Computed values

crystal & symmetry & case & experiment & method & remark & volume [Å³ per atom] \\
\hline
RhPtNiGa & F-43m & - & - & PET-OMat-S (machine-learned potential) & - & 13.7 \\
Li$_2$IrCd & #139 & - & - & SG4 & - & 14.4 \\
TaSrO$_3$ & #140 & +0.5% uniaxial strain along [110] & - & GGA-PBEsol & - & 13.0 \\
InScBr$_6$ & #225 & - & - & MS2 & - & 37.5 \\
BiLi$_7$O$_6$ & #146 & - & - & PET-OMat-S+D3(BJ) (machine-learned potential) & - & 9.7 \\
ZrBa$_2$S$_2$Te$_2$ & #139 & +3% uniaxial strain along [001] & - & HSE & - & 32.3 \\
ordered Al$_{0.25}$Ga$_{0.75}$As$_{0.25}$Sb$_{0.75}$ & #156 & -2% biaxial strain in the (0001) plane & - & r²SCAN & - & 26.6 \\
beta-bismuth(III) arsenate & - & - & volume = 12.58 Å³/atom (diffraction) & GGA-PBEsol & - & 12.7 \\
Sn3Mg2Se2Te3 & Immm & -0.75% biaxial strain in the (001) plane & - & HSE & - & 27.6 \\
Ni$_3$Pt$_2$Co$_2$ & #12 & +1.6% uniaxial strain along [010] & - & r²SCAN & - & 12.2 \\
Sn$_2$Li$_2$Y & #129 & - & - & HSEsol & - & 21.0 \\
FeCuCaGe$_2$ & #119 & -2.4% biaxial strain in the (001) plane & - & GGA-PBEsol & not the ground state & 16.4 \\
CrNaSe$_2$ & #166 & - & volume = 20.50 Å³/atom (300 K, diffraction) & OFR2 & - & 20.0 \\
Ta2Nb2Ru5 & Immm & - & - & HSE & - & 15.4 \\
AsTe & #225 & -1% uniaxial strain along [001] & - & HISS+SOC & - & 24.9 \\
PbAuY & #194 & - & PbAuY (F-43m): volume = 25.39 Å³/atom (diffraction) & rev-vdW-DF2 & doubtful: it relaxed to a cell whose proportions differ from the given one's by over 8% & 24.0 \\